DFT results

| compound | symmetry | system | theory | remark | result | measured |
|---|---|---|---|---|---|---|
| Zr3S4Te2 | C2/m | - | HSE06+D3(BJ) | - | mean atomic volume 24.3 Å3/atom | - |
| Sr2Cu2CoO2Se2 | I4/mmm | - | GGA-PBEsol | - | magnetization M 0.24 μB/atom | - |
| In2Ti2O7 | C2/m | - | SCAN+rVV10 | - | ΔE_f -2.70 eV/atom | - |
| TiCo5As | P4/mmm | - | r²SCAN | doubtful | crystal density 8.164 g/cm3; mean NN distance 2.379 Å; a-axis lattice constant 3.694 Å; c lattice constant 6.222 Å; average first-shell bond length around the Co site 2.519 Å | - |
| Se2S | P21 | at 4 GPa | MN15-L | - | electron effective mass 0.61 m₀ | - |
| LaCoSi2 | Cmcm | - | r²SCAN | - | magnetization M 0.18 μB/atom | - |
| Fe7Ga | I4/mmm | - | GGA-PBEsol | - | C33 221.6 GPa; C44 137.7 GPa; largest on-site spin moment 2.338 Bohr magnetons; Poisson's ratio (Hill) 0.269; isotropic aggregate V_P 5.574 km/s; S-wave velocity of the polycrystalline material 3.132 km/s | - |
| Sr6IrO | P-31m | - | DFT-LDA | doubtful: it includes the strain energy of another functional's geometry | ΔE_f -0.70 eV/atom | - |
| Cu2CaGeTe4 | I-42m | - | r2SCANh | - | computed minimum direct band gap 1.456 eV | - |
| CsScO2 | R-3m | - | RPA@r2SCAN | doubtful: it includes the strain energy of another functional's geometry | ΔE_f -2.86 eV/atom | - |
| Ag3LaZr2 | P4/mmm | - | r²SCAN | - | crystal density 7.971 g/cm3; mean NN distance 3.012 Å; a-axis lattice constant 3.599 Å; c lattice constant 10.37 Å; average nearest-neighbor distance at the 12-coordinate Ag site 3.194 Å | - |
| InAlSbAs | Pmm2 | same cell size and shape as InGaSbAs | sX-LDA | - | computed band gap 0.59 eV | - |
| HfRh | Pmma | - | HSE | - | ΔE_f -1.00 eV/atom | HfRh (phase not stated): formation enthalpy -191.6 kJ/mol (standard enthalpy, calorimetry at 1400 K, high-temperature mixing calorimetry) |
| SrSi4O9 | C2 | - | HSE | - | ΔE_f -2.93 eV/atom | - |
| HfZrNbN3 | P3m1 | same cell size and shape as HfTiNbN3 | r²SCAN | - | DOS near E_F (about ±0.2 eV) 0.306 states/eV per atom | - |
| BaCa3O4 | Cmmm | - | MACE-MPA-0 (machine-learned potential) | - | mean atomic volume 16.1 Å3/atom | - |
| Zr4TiC4 | I4/m | - | OFR2 | - | DOS near E_F (about ±0.2 eV) 0.299 states/eV per atom | - |
| HfZr6N7 | R-3m | pressurized to 6 GPa | GGA-PBEsol | - | mean atomic volume 11.5 Å3/atom | - |
| TaMo3S7Se | Cm | - | HSE06+D3(BJ) | - | DOS near E_F (about ±0.4 eV) 0.191 states/eV per atom | - |
| GaB3N3P | Imm2 | - | rev-vdW-DF2 | - | a-axis lattice constant 2.516 Å; unit cell dimension b 9.517 Å; c lattice constant 10.13 Å; crystal density 2.397 g/cm3; mean NN distance 1.544 Å | - |
| C2H9N4Te4P | Cc | pressurized to 2.5 GPa | r²SCAN | - | hole effective mass m_h* harmonically averaged over directions 0.923 m₀ | - |
| W | - | - | r²SCAN | - | mean atomic volume 15.9 Å3/atom | volume 15.85 Å³/atom (diffraction) |
| A15 Nb3Sb | - | - | WC | doubtful: the average over energy may be far from the value at the Fermi level itself, and can even change the other way | DOS near E_F (about ±0.2 eV) 0.591 states/eV per atom | - |
| TaNb3N4 | P21/m | pressurized to 3 GPa | r²SCAN | - | maximum distance from N to its first-shell neighbors 2.404 Å; volume change -0.949 % | - |
| Fe2Ru9Cu | P4/mmm | - | PET-OMat-S (machine-learned potential) | - | wavenumber of the lowest-lying optical phonon at the Brillouin zone centre (negative if imaginary) 94.35 1/cm | - |
| Li3SbTe4 | Cmmm | - | PET-MAD-S 1.6 (machine-learned potential) | - | mean atomic volume 25.6 Å3/atom | - |
| MnAu6Ag2 | C2/m | -2.4% (100) biaxial strain | MGGAC | - | DOS near E_F (about ±0.2 eV) 0.266 states/eV per atom; largest on-site spin moment 4.277 Bohr magnetons | - |
| CuGeF4 | C2/c | - | r²SCAN | - | largest on-site spin moment 0.752 Bohr magnetons | - |
| U4Ir4TlIn | P4/m | - | GGA-PBEsol | - | DOS near E_F (about ±0.2 eV) 2.006 states/eV per atom; degree of spin polarisation around E_F 41.95 %; largest on-site spin moment 0.584 Bohr magnetons | - |
| Ti4NbMoNi2 | P4/mmm | - | SevenNet-l3i5 (machine-learned potential) | - | ΔE_f -0.27 eV/atom | - |
| LaGaWO6 | P312 | - | GAM | doubtful | hole effective mass m_h* harmonically averaged over directions 2.402 m₀ | - |
| MgS | P3m1 | - | PET-MAD-S 1.6 (machine-learned potential) | - | mean atomic volume 22.7 Å3/atom | MgS (Fm-3m): volume 17.61 Å³/atom (diffraction) |